Computed values

According to r2SCAN, double perovskite Sr$_2$CoTeO$_6$ has a net magnetization of 0.0 μ_B/atom.
According to MACE-MPA-0 (machine-learned potential), CoNi$_4$Si$_{10}$ (No. 166) (uniaxial [0001] strain of -1%) has an atomic volume of 13 A^3/atom.
At the HSE06 level, rock-salt scandium nitride (No. 225) shows a calculated band gap E$_g$ of 0.9 eV. In the lab, ScN (Fm-3m) shows a band gap of 0.9 eV.
According to LDA, ordered Sc$_{0.25}$Ga$_{0.5}$Al$_{0.25}$N (No. 8) has a directionally averaged hole effective mass (harmonic mean) of 2.154 m_0.
At the HSE06@PBE level, Na$_2$TaAsO$_6$ (No. 148) shows a calculated minimum direct energy gap of 4.199 eV.
At the PBE level, ScMn6Ge6 (P6/mmm) (+3% uniaxial strain along [1-100]) shows a N(E) within ~0.4 eV of E$_F$ of 0.534 states/eV per atom, a spin polarization near the Fermi level of 2.73 %, a largest atomic spin magnetic moment of 2.068 μB, an elastic strain energy of 9.254 meV/atom and a stress along the uniaxial loading direction (positive for tension) of 6.792 GPa. As measured, unstrained ScMn6Ge6 (P6/mmm) has an ordered moment of 2.12 μB (for Mn, 1.5 K, neutron powder diffraction).
At the PET-OMat-S (machine-learned potential) level, Ag$_2$PdSn (No. 129) (remark: without LO-TO splitting) shows a maximum zone-center phonon frequency (no LO-TO splitting) of 156 1/cm.
At the GFN1-xTB (tight binding) level, ordered Ga$_{0.75}$Al$_{0.25}$P$_{0.75}$Sb$_{0.25}$ (No. 25) shows an atomic volume of 23 A^3/atom.
According to PBE, mercury (Hg) (No. 12) has a relative energy vs. the P6/mmm polymorph of 2.98 meV/atom.
According to LDA, a nanosheet of zirconium disulfide (ZrS$_2$) (uniaxial ε = -1.5% along the shortest lattice translation) (remark: without LO-TO splitting) has a maximum zone-center phonon frequency (no LO-TO splitting) of 350 1/cm.
According to r2SCAN, ordered Ge$_{0.5}$Si$_{0.5}$O$_2$ (No. 4) (at 2 gigapascals) has a length of lattice vector a of 4.776 Å, a unit cell dimension b of 8.129 Å, a c-axis length of 5.002 Å, a theoretical density of 3.196 g cm⁻³, a mean nearest-neighbour (NN) spacing of 1.629 Å and a minimum first-shell distance around Si of 1.598 Å.
According to PBE, Mo$_9$CoB$_6$ (No. 87) has a length of lattice vector a of 5.757 Å and a c-axis length of 11.06 Å.
At the LDA level, MoTe2 (P21/m) (-1.6% biaxial strain in the (001) plane) shows a N(E) within ~0.4 eV of E$_F$ of 0.368 states/eV per atom, an elastic strain energy of 4.482 meV/atom and a ⟨σ$_∥$⟩ (tension positive) of -1.984 GPa.
According to PET-OMat-S+D3(BJ) (machine-learned potential), magnesium fluoride (MgF$_2$) (No. 74) has an atomic volume of 18 A^3/atom. Measurements on MgF2 (P42/mnm) find a volume of 10.73 Å³/atom (diffraction).
According to PBEsol, Cu$_4$TiS$_4$ (No. 121) (-4.5% isotropic strain within the (001) plane) has an electron effective mass m* of 0.80 m_0.
At the HSE06@PBE level, CdMg$_5$O$_6$ (No. 156) (at 8 gigapascals) shows a calculated band gap E$_g$ of 2.6 eV.